Calculated properties

Within r²SCAN, Mo3Co [C2/m] is found to have a volume of 14.7 Å³/atom.
Within LDA, Zr6CN5 [P-3m1] is found to have a volume of 11.8 Å³/atom.
LaScPt2Zn [I-4m2] was studied in r²SCAN, where its volume equals 20.8 Å³/atom.
Within r²SCAN, BaLaH5 [C2/c] is found to have a mean electron mass of 1.37 m_e.
Within rSCAN, Mg2BaO3 [Immm] (under biaxial strain of -0.8% in the (100) plane) is found to have a theoretical smallest direct gap of 4.095 eV.
Within r²SCAN, WTi3SSe7 [Pm] (remark: doubtful: it includes the strain energy of another functional's geometry) is found to have an energy of formation of -1.02 eV/atom.
Bi3Sr6IBr2 [C2/m] (under biaxial strain of +4.5% in the (001) plane) was studied in HSE06, where its theoretical band gap equals 1.38 eV.
Ag3Cu5 [Cmmm] was studied in r²SCAN, where its volume equals 13.7 Å³/atom.
ScCoFeGe2 [I-4m2] (-2.25% biaxial strain in the (001) plane, other dimensions held) was studied in r²SCAN, where its mean distance to the nearest neighbour equals 2.393 Å, its shortest distance from Co to its first shell of neighbours equals 2.255 Å and its longest distance from Co to its first shell of neighbours equals 2.255 Å.
Within HSE06, Ba2PtZn [Amm2] is found to have a bulk modulus of 14 GPa.
GaInScMg [Pmmm] was studied in HSE06, where its lowest optical phonon at the zone centre (negative if imaginary) equals 111.2 cm⁻¹.
Within r²SCAN, InCu6Mg [P-6m2] is found to have a phonon-limited resistivity at 300 K of 6.2 μΩ cm.
Zn6SeSTe4 [I222] (under biaxial strain of -2.4% in the (010) plane) was studied in PET-OMat-S+D3(BJ) (machine-learned potential), where its energy relative to the unstrained cell equals 9.333 meV/atom and its mean in-plane stress, positive in tension equals -2.797 GPa.
Rb2KP [Fm-3m] was studied in HSE06, where its theoretical band gap equals 1.06 eV.
Measurements on unstrained NbScPb2O6 (alloy, Pm-3m) find a band gap of 3.2 eV (optical absorption edge). NbScPb2O6 [P4/mmm] (in the unit cell of Pb2AlNbO6) was studied in HSE06, where its theoretical band gap equals 2.11 eV.
K6Hg3O [C2/m] (at 2 GPa) was studied in GGA-PBEsol, where its density of states within about 0.2 eV of the Fermi level equals 0.517 states/eV per atom.